First-principles data

Formula; Symmetry; System; Method; Remark; Result; expt.
tetragonal Mn3CoAl4; P4/mmm, no. 123; -; PBEsol+DMFT; -; computed band gap 0.00 eV; -
h-BN; -; -4.5% equibiaxial strain in (0001), other strain components zero; GFN1-xTB (tight binding); doubtful; hole mass (harmonic mean over directions) 1.141 m_e; -
trigonal Ti3TaTl2C2; P3m1, no. 156; -; PBEsol; -; lowest optical phonon at the zone centre (negative if imaginary) 46.34 cm⁻¹; -
InAl3N2P2; Cmm2; -; BLYP; doubtful: it includes the strain energy of another functional's geometry; formation energy -0.69 eV per atom; -
triclinic C10H2F4O2S; P-1, no. 2; -; HSEsol; -; computed band gap 4.08 eV; -
orthorhombic LaTaN2O; Fmmm, no. 69; uniaxial strain ε = -1.5% along [100]; PBEsol; -; "hole mass (harmonic mean over directions) 0.294 m_e; energy relative to the unstrained cell 3.387 meV/atom; uniaxial stress, positive in tension -5.489 GPa"; -
tetragonal CuPbSeF; P4/nmm, no. 129; -; HSE06; -; "computed smallest direct gap 2.152 eV; hole mass (harmonic mean over directions) 0.769 m_e"; -
orthorhombic Y2S3; Fddd, no. 70; biaxial ε_∥ = -2%, (001) plane; HSE06; -; computed smallest direct gap 2.631 eV; unstrained Y2S3 (monoclinic, P21/m): band gap 2.58 eV
orthorhombic Zr2NbRh2; Immm, no. 71; -; HSE06; -; volume 18.7 Å³ per atom; -
TiNb5NiPt; Pmm2; -1.5% biaxial strain in the (100) plane; r2SCAN; -; "density of states within about 0.2 eV of the Fermi level 0.745 states/eV per atom; energy relative to the unstrained cell 9.916 meV/atom; mean in-plane stress, positive in tension -6.577 GPa"; -
rhombohedral Sb2Te3; R-3c, no. 167; uniaxial strain ε = -2% along [1-100]; SevenNet-l3i5 (machine-learned potential); -; volume 40.9 Å³ per atom; unstrained Sb2Te3 (R-3m): volume 31.24 Å³/atom (diffraction)
hexagonal ZrTe2; P63mc, no. 186; uniaxial strain ε = +1.2% along [11-20]; r²SCAN+D3(BJ); -; volume 31.7 Å³ per atom; -
rhombohedral TiNBr; R-3m, no. 166; biaxial ε_∥ = +1.5%, (0001) plane; r²SCAN+D3(BJ); -; "lattice constant a 3.483 Å; lattice constant c 28.09 Å; density 4.787 g/cm³; mean distance to the nearest neighbour 2.238 Å; shortest distance from Br to its first shell of neighbours 2.758 Å; longest distance from Br to its first shell of neighbours 3.021 Å"; -
MgScBi; P4/nmm; -; SG4; -; formation energy -0.42 eV per atom; -
monoclinic Mg2VO3; C2/m, no. 12; -; PET-OMat-S (machine-learned potential); doubtful: the cell is unstable against strain in DFT; "shear modulus (Hill average) 99.16 GPa; Young's modulus (Hill average) 243.1 GPa; Poisson's ratio (Hill average) 0.226; longitudinal speed of sound in a polycrystal 8.322 km/s; transverse speed of sound in a polycrystal 4.953 km/s; elastic Debye temperature 755.2 K"; -
trigonal Mg3Hg3Se5Te; P3m1, no. 156; -; HSE06; doubtful: the gap is so narrow that the bands may be inverted; electron effective mass 0.08 electron masses; -
tetragonal Li4PtO4; I4/m, no. 87; -; r2SCAN; -; density of states within about 0.2 eV of the Fermi level 0.811 states/eV per atom; -
CuAlBr4; I-4; on the lattice of CuGaBr4; AM05; -; "shear modulus (Hill average) 5.69 GPa; Young's modulus (Hill average) 13.36 GPa; elastic constant C11 11.81 GPa; elastic constant C12 0.54 GPa; elastic constant C13 6.43 GPa"; -
Nb2Cr3Mo4; P-3m1; -; PBEsol; -; formation energy 0.05 eV per atom; -
monoclinic Ga2In3N5; C2/m, no. 12; -; PBE0; -; computed band gap 2.26 eV; -
Ca4SbBr5; C2/m; +3% uniaxial strain along [010], other dimensions held; r2SCAN; -; "hole mass (harmonic mean over directions) 0.653 m_e; energy relative to the unstrained cell 4.347 meV/atom; uniaxial stress, positive in tension 1.350 GPa"; -
CuAg3Cd2Ge2S4Se4; C2; -; HSE06; -; computed band gap 1.18 eV; -
trigonal Ba3CoV2O9; P-3m1, no. 164; -; HSE06; -; computed band gap 1.69 eV; -
monoclinic Ga4Se3S; Cm, no. 8; strained +2.25% in shear between [010] and [100]; r²SCAN+D3(BJ); -; "hole mass (harmonic mean over directions) 0.359 m_e; energy relative to the unstrained cell 0.417 meV/atom; shear stress 0.240 GPa"; -
Sn2Mg2SeTe3; P3m1; -; HSE06; -; computed band gap 0.51 eV; -
HfIrAu; Cmcm; -; PBEsol; -; "density of states within about 0.2 eV of the Fermi level 0.484 states/eV per atom; shear modulus (Hill average) 65.59 GPa; Young's modulus (Hill average) 177.7 GPa; Poisson's ratio (Hill average) 0.355; longitudinal speed of sound in a polycrystal 4.011 km/s; transverse speed of sound in a polycrystal 1.903 km/s"; -
L10 FePt; P4/mmm; +1.5% shear strain between [110] and [001]; r2SCAN; -; "density of states within about 0.2 eV of the Fermi level 0.618 states/eV per atom; mean Fermi velocity 5.313 10⁵ m/s; spin polarisation near the Fermi level -55.01 %; largest spin moment on one atom 3.241 μB; energy relative to the unstrained cell 0.918 meV/atom; shear stress 1.469 GPa"; FePt (P4/mmm): ordered moment 2.8 μB (for Fe, by neutron diffraction, on a bulk sample)
monoclinic Rb2LaBiS4; P2/m, no. 10; -; sX-LDA; -; computed smallest direct gap 2.505 eV; -
monoclinic Ba2SrMgS4; P2/m, no. 10; -; PBEsol; -; "hole mass (harmonic mean over directions) 0.506 m_e; shear modulus (Hill average) 27.08 GPa; Young's modulus (Hill average) 69.29 GPa; Poisson's ratio (Hill average) 0.280; longitudinal speed of sound in a polycrystal 4.702 km/s"; -
cubic SrZrIrAl; F-43m, no. 216; -; PBEsol; doubtful; static dielectric constant 49.7; -
cubic Tl2RbAsF6; Fm-3m, no. 225; lattice parameters set to Cs2RbAsF6 values; evGW@r²SCAN; -; "computed smallest direct gap 5.537 eV; median energy of the optical transitions 10.98 eV"; -
rhombohedral Pb2CdSnS4; R-3m, no. 166; -; HSE06; -; "computed smallest direct gap 0.790 eV; hole mass (harmonic mean over directions) 0.310 m_e"; -